First-principles data

According to LDA, Hg3PbS2Te2 (R3m) (remark: doubtful: differences from other cells or methods may come from unequal k-meshes, smearings or other settings; without LO-TO splitting) has an ω_max(Γ) of 245 cm-1. According to PBEsol, Sn2Si3 (C2/m) has a cell volume per atom of 25.1 Å^3/atom. According to HSE06, ordered In0.5Ga1.5O3 (Cm) has a highest zone-center phonon frequency of the computed cell of 750.5 cm-1. At the SOGGA level, MgSr3N (Pm-3m) shows a K_0 of 36 GPa. At the BLYP level, AlZnNi3Ca (P2/m) shows an electronic DOS in a window of about ±0.2 eV centered on the Fermi energy of 0.558 states/eV per atom. At the PBEsol level, In5Sb3S3 (Pmm2) (at the lattice parameters of In5Sb3Se3) shows a frequency of the lowest Γ-point optical mode (negative values denote imaginary frequencies) of 27.76 cm-1. At the MACE-MPA-0 (machine-learned potential) level, CuBa2 (I4/mmm) shows a ΔE_f of 0.03 eV per atom. According to PBEsol, RbCeS2 (R-3m) has a cell volume per atom of 28.5 Å^3/atom. Experiment gives RbCeS2 (R-3m) a volume of 29.77 Å³/atom (293 K, diffraction). At the HSE06 level, Ni5Cr (Cmmm) (remark: doubtful: the run may have ended in a false, metastable or unconverged electronic or spin state) shows a frequency of the lowest Γ-point optical mode (negative values denote imaginary frequencies) of -203.2 cm-1. According to r²SCAN, V6WGe (Pm-3) has a ΔE_f of -0.18 eV per atom. According to TASK, Zn3MgCd2Te6 (P1) has a directionally averaged hole effective mass (harmonic mean) of 0.303 m_0. At the r²SCAN level, CuSi (Immm) (at 10 GPa) shows a cell volume per atom of 12.9 Å^3/atom. According to HSE06+D3(BJ), W2C3 (P6_3/mmc) has a calculated bandgap of 0.00 eV. At the PBEsol level, ordered FrMnBr0.5Cl2.5 (Amm2) (+1.6% [100] uniaxial strain) (remark: not the ground state) shows a magnetization M of 1.00 μB/atom. According to PBEsol+DMFT, Pt3Ni3Ge2Si (P-62m) has a highest long-lived on-site d-electron moment in the paramagnetic (PM) phase of 0.020 μB, a maximum equal-time d-shell moment of 0.961 μB and a mass enhancement factor of 1.110. At the HSE06 level, PdIr2Ge3 (P4/mmm) shows an electronic DOS in a window of about ±0.2 eV centered on the Fermi energy of 0.476 states/eV per atom. At the PBEsol level, CuPtLaCa (P3m1) shows an orientation-averaged ρλ product of 21.30 10⁻¹⁶ Ω m², a basal-plane ρλ of 26.31 10⁻¹⁶ Ω m², a ρλ figure of merit for c-axis transport of 15.43 10⁻¹⁶ Ω m², a Poisson's ratio ν_H in the Hill approximation of 0.344, a polycrystalline P-wave velocity of 3.605 km/s and an isotropic aggregate V_S of 1.758 km/s. At the PBEsol level, MgCa3 (Pm-3m) shows a cell parameter a of 5.205 angstrom, a density ρ of 1.702 g/cm³ and an avg. NN distance r_NN of 3.681 angstrom. At the PBEsol level, NiHfSrAs2 (I-4m2) (remark: without LO-TO splitting) shows an ω_max(Γ) of 247 cm-1. According to HSE06, LaAu2AgAl2 (P-3m1) (on the lattice of SrAu2AgAl2) has a calculated bandgap of 0.00 eV. According to PBEsol, Ta2O5 (Pbam) has a cell volume per atom of 17.4 Å^3/atom. Experiment gives Ta2O5 (Pmmm) a volume of 12.73 Å³/atom (diffraction). According to HSE06, ordered CdS0.75Se0.25 (P3m1) has a calculated E_g (direct) of 1.731 eV. At the r2SCANh level, lanthanum scandate (P6_3/mmc) shows a calculated bandgap of 4.62 eV. Measurements on LaScO3 (Pnma) find a band gap of 6.0 eV (onset of optical conductivity). According to Hartree-Fock, boron monoselenide (P-3m1) (at the lattice parameters of BS) has a calculated bandgap of 8.43 eV.